DFT results

1. trigonal In<sub>3</sub>Al<sub>3</sub>PAs<sub>5</sub> (space group P3m1), (0001) in-plane biaxial strain of +1.5%: LDA a 4.165 Å, cell length c 19.96 Å, crystal density 4.602 g/cm3, average nearest-neighbor distance ⟨d<sub>NN</sub>⟩ 2.484 Å, d<sub>min</sub>(In–first shell) 2.579 Å, longest In bond length in the first coordination shell 2.619 Å
2. tetragonal lithium bismuth arsenide Li<sub>6</sub>BiAs (space group P4/mmm): MACE-MPA-0 (machine-learned potential) G<sub>H</sub> 25.25 GPa, Young's modulus (Voigt–Reuss–Hill average) 59.18 GPa, elastic stiffness coefficient c<sub>11</sub> 77.73 GPa, elastic stiffness coefficient c<sub>12</sub> -10.19 GPa, elastic stiffness coefficient c<sub>13</sub> 23.20 GPa, elastic stiffness coefficient c<sub>33</sub> 42.57 GPa
3. rhombohedral ordered LiTa<sub>0.5</sub>Nb<sub>0.5</sub>O<sub>3</sub> (space group R3), (0001) in-plane biaxial strain of +2%: CHGNet 0.3.0 (machine-learned potential) volume per atom 11.3 Å³/atom
4. tetragonal strontium tin titanium oxide Sr<sub>2</sub>SnTiO<sub>6</sub> (space group P4/mmm), initial space group P4/mmm: r2SCAN (remark: doubtful: it includes the strain energy of another functional's geometry) enthalpy of formation -2.99 eV/atom
5. α-PbO2-type SnO2 (space group Pbcn): optB86b-vdW volume per atom 12.1 Å³/atom [measured: SnO2 (P42/mnm): volume 11.91 Å³/atom (diffraction)]
6. cubic cesium palladium fluoride Cs<sub>2</sub>PdF<sub>6</sub> (space group Fm-3m), uniaxially strained by -2% along [111]: WC effective mass of electrons 3.73 mₑ
7. molybdenum rhenium telluride MoReTe<sub>4</sub>, freestanding sheet: LDA DOS within ~0.2 eV of E<sub>F</sub> 0.353 states/eV per atom
8. tetragonal Rb<sub>2</sub>CdF<sub>2</sub>Cl<sub>2</sub> (space group P4/mmm), at the lattice parameters of K<sub>2</sub>CdF<sub>2</sub>Cl<sub>2</sub>: PBE0 calculated lowest direct bandgap 6.104 eV